We ran GW (G0W0 from PBEsol) on Ga2S2Te in Cc (-1.5% uniaxial strain along [100]) and found that its calculated energy gap is 2.75 eV.

When PSeCl in R3m, #160 is calculated with HSE06+D3(BJ), the calculated energy gap is 1.44 eV.

We ran PBEsol+D3 on NaTlSe$_{2}$ (sodium thallium selenide) in R$\bar{3}$m, #166 (remark: doubtful: the gap is so narrow that the bands may be crossed or inverted) and found that its calculated energy gap is 0.13 eV.

We ran DD-RSH-CAM+SOC on Cs$_{5}$HF$_{4}$ in C2/m, #12 and found that its calculated energy gap is 6.80 eV.

We ran HSE06 on CuAgIn$_{2}$Se$_{4}$ (copper silver indium selenide) in I$\bar{4}$, #82 and found that its calculated energy gap is 0.85 eV. When CuAgIn2Se4 (alloy, I-42d) is measured, the band gap is 1.09 eV (film, 300 K, optical transmission).

We ran HISS+SOC on BaLaTe$_{2}$ (barium lanthanum telluride) in R$\bar{3}$m, #166 and found that its calculated energy gap is 0.00 eV.

When ZrGeO4 in I41/amd (-1% biaxial strain in the (001) plane) is calculated with HSE06, the calculated energy gap is 6.33 eV.

We ran HLE16 on Sc$_{6}$WO$_{12}$ (scandium tungsten oxide) in R$\bar{3}$, #148 and found that its calculated energy gap is 3.08 eV.

When Ru$_{2}$CuAl intermetallic in P4mm, #99 (constrained to the Ag$_{2}$CuAl lattice) is calculated with LDA, the calculated energy gap is 0.00 eV.

We ran HSE06 on MgZnO$_{2}$ (magnesium zinc oxide) in P$\bar{4}$m2, #115 and found that its calculated energy gap is 3.55 eV. Experiment gives Mg0.5Zn0.5O (alloy) a band gap of 4.5 eV (film).

When ZnGdPtGe$_{2}$ (zinc gadolinium platinum germanide) in I$\bar{4}$m2, #119 (constrained to the MgGdPtGe$_{2}$ lattice) is calculated with PBEsol, the calculated energy gap is 0.00 eV.

When CdAlInSeTe$_{3}$ in P1, #1 is calculated with HSE06, the calculated energy gap is 2.05 eV.

We ran LDA+U on ZnSiN2 in P3m1 (-0.75% uniaxial strain along [11-20]) and found that its calculated energy gap is 1.08 eV.

We ran ωB97X on zinc-blende ZnS in F$\bar{4}$3m, #216 (+1% equibiaxial strain in (111), other strain components zero) and found that its calculated energy gap is 7.87 eV. Experiment gives unstrained ZnS (zincblende, F-43m) a band gap of 3.85 eV (19 K, measured value quoted from literature).

We ran WC on barium hexafluoroplumbate (BaPbF$_{6}$) in R$\bar{3}$, #148 (under +4.5% shear between [1$\bar{1}$00] and [0001]) and found that its calculated energy gap is 3.37 eV.

We ran HSE06 on La$_{3}$YLu$_{2}$Se$_{3}$S$_{3}$ in Cm, #8 and found that its calculated energy gap is 0.00 eV.

We ran ωB97X on PbGe$_{2}$Si$_{3}$N$_{8}$ in R$\bar{3}$m, #166 and found that its calculated energy gap is 6.84 eV.

When RbNaZnS$_{2}$ (rubidium sodium zinc sulfide) in C2/c, #15 is calculated with HSE06, the calculated energy gap is 3.44 eV.

We ran HSE06 on Rb$_{2}$PbZnF$_{6}$ (rubidium lead zinc fluoride) in Fm$\bar{3}$m, #225 (5 GPa) and found that its calculated energy gap is 5.44 eV.

When beryllium selenide (BeSe) in P6$_{3}$/mmc, #194 is calculated with M11, the calculated energy gap is 5.68 eV. When BeSe (F-43m) is measured, the band gap is 4.2 eV.

We ran HSE06 on LiHg$_{2}$AlSe$_{4}$ (lithium mercury aluminum selenide) in I$\bar{4}$, #82 (biaxially strained by +2% in the (110) plane) and found that its calculated energy gap is 1.66 eV.

When V$_{3}$S$_{2}$Se$_{3}$Te in Cm, #8 is calculated with rVV10, the calculated energy gap is 0.00 eV.

We ran DSH on magnesia (MgO) in P4$_{2}$/mnm, #136 and found that its calculated energy gap is 7.23 eV. Experimentally, MgO (Fm-3m) has a band gap of 7.83 eV.

We ran PBEsol on CuGePAs in R3m, #160 and found that its calculated energy gap is 0.00 eV.

When Sc$_{2}$TiO (scandium titanium oxide) in Cmmm, #65 (constrained to the Sc$_{2}$ZrO lattice) is calculated with HSE06, the calculated energy gap is 0.00 eV.

We ran v2-sregTM on magnesium telluride (MgTe) in R$\bar{3}$m, #166 (biaxially strained by +1% in the (0001) plane) and found that its calculated energy gap is 2.20 eV. In the lab, unstrained MgTe (phase not stated) shows a band gap of 3.49 eV.

When Zr$_{4}$AgAl$_{3}$ intermetallic in I4/mmm, #139 is calculated with r²SCAN+D3(BJ)-ATM, the calculated energy gap is 0.00 eV.

We ran evGW0@PBEsol on Al$_{4}$BAs$_{3}$Sb$_{2}$ in Cm, #8 and found that its calculated energy gap is 1.31 eV.

We ran HSE06 on SrCoO6Br in P312 (-1% uniaxial strain along [0001]) and found that its calculated energy gap is 2.87 eV.

We ran LDA on InB$_{4}$N$_{3}$As$_{2}$ in R3m, #160 and found that its calculated energy gap is 0.00 eV.

When Hg$_{4}$SnGe$_{3}$S$_{4}$ in P3m1, #156 is calculated with HSE12s, the calculated energy gap is 0.00 eV.

We ran LDA on CoAl5 in P4/mmm and found that its calculated energy gap is 0.00 eV.